We ran PBEsol+SOC on hexagonal YMn6Ge6 (space group #191) and found that its near-Fermi-level density of states (DOS, window half-width ≈ 0.4 eV) is 0.567 states/eV per atom, its highest spin moment of any atom is 2.065 μ_B and its magnitude of the largest atomic orbital magnetic moment is 0.032 μ_B. Experiment gives it an ordered moment of 1.98 μB (for Mn, 2 K, neutron diffraction). We ran r²SCAN on a neutral Al interstitial in CaAl2Se4 (space group Cccm) (28-atom cell, from the pure elements) and found that its defect formation enthalpy ΔHf is 2.89 eV. When tetragonal Sr2ZnGa4Ge3 (space group #115) is calculated with HSE06, the near-Fermi-level density of states (DOS, window half-width ≈ 0.4 eV) is 0.242 states/eV per atom. We ran r2SCAN0 on wurtzite magnesium selenide and found that its calculated largest gap near EF is 4.721 eV and its calculated highest occupied to lowest unoccupied eigenvalue gap is 4.721 eV. As measured, MgSe (zincblende, F-43m) has a band gap of 4.0 eV. We ran r²SCAN on Mg4SnSe3Te2 (space group Cm) and found that its photon energy at which the absorption coefficient reaches 10 μm⁻¹ is 2.185 eV, its optical reflectivity at a wavelength of 589 nm is 35.66 %, its optical constant n at 589 nm is 3.942, its absorption index k at 589 nm is 0.291, its optical constant n at 193 nm is 1.948 and its absorption index k at 193 nm is 2.170. We ran PBEsol+SOC on tetragonal HoFe2B2 (space group #139) and found that its near-Fermi-level density of states (DOS, window half-width ≈ 0.2 eV) is 1.227 states/eV per atom, its highest spin moment of any atom is 3.534 μ_B and its magnitude of the largest atomic orbital magnetic moment is 3.676 μ_B. We ran PET-OMAD-S (machine-learned potential) on trigonal ordered HfSb0.5As0.25P0.25 (space group #164) and found that its cell volume per atom is 20.6 A^3/atom. We ran AM05 on Sr4Pb4S4Te3Se (space group R3m) (remark: doubtful: it includes the strain energy of another functional's geometry) and found that its formation energy from the elements is -1.15 eV per atom. When Hf2TiNi4Ge4 (space group Immm) is calculated with r2SCAN+rVV10, the near-Fermi-level density of states (DOS, window half-width ≈ 0.4 eV) is 0.408 states/eV per atom. We ran HSEsol on a (1 1 0)-oriented surface of cubic MgZrIrAl (space group #216) (6.8-Å-thick slab) (remark: doubtful: it includes the strain energy of another functional's geometry) and found that its surface energy per unit area is 1.88 J/m2. We ran SevenNet-l3i5 (machine-learned potential) on a (11-20)-oriented surface of trigonal ordered Mg0.25Cd0.5Zn0.25Se (space group #156) (10.5-Å-thick slab) and found that its surface energy per unit area is 0.28 J/m2. When a neutral La vacancy (5-fold site) in La3Pt2 (space group R-3) (30-atom cell) is calculated with r²SCAN (remark: doubtful: a label or description may not fit the structure that was computed), the near-Fermi-level density of states (DOS, window half-width ≈ 0.4 eV) is 0.858 states/eV per atom. When Nb at the Zr position (NbZr) in tetragonal Zr4CoAg (space group #124) (1 of 16 replaced) is calculated with r²SCAN, the substitution energy E_sub is 0.45 eV. When the (101) surface of HfCuGe2 (space group P4/nmm) (10.4 Å film) is calculated with LDA, the near-Fermi-level density of states (DOS, window half-width ≈ 0.2 eV) is 0.528 states/eV per atom. When a (1 0 0)-oriented surface of orthorhombic ordered Si0.5Sn0.5 (space group #53) (6.3 Å layer with hydrogen surface passivation) is calculated with r²SCAN, the surface energy referenced to the bulk and molecular H2 is 0.197 J/m2. We ran r²SCAN on a (11-20)-oriented surface of trigonal Au3In4Bi3 (space group #156) (4.4-Å-thick slab) and found that its calculated Eg is 0.00 eV.